Crystal  Space group  Case  Method  Elastic tensor component C33 [GPa]  Elastic tensor component C44 [GPa]  Energy relative to the unstrained structure [meV/atom]  Uniaxial stress (tension positive) [GPa]  Voigt-Reuss-Hill Poisson ratio ν_VRH  Longitudinal wave speed cL in a polycrystal [km/s]  experimental value
wurtzite ZnS  P63mc  +0.5% uniaxial strain along [0001]  PBEsol  150.6  28.30  0.086  0.614  0.311  5.424  unstrained ZnS (P63mc): C33 = 138 GPa (single crystal, ultrasonic), C44 = 28.6 GPa, Poisson's ratio = 0.31 (single crystal); unstrained ZnS (sphalerite, F-43m): longitudinal speed of sound = 5.38 km/s (isotropic polycrystal average)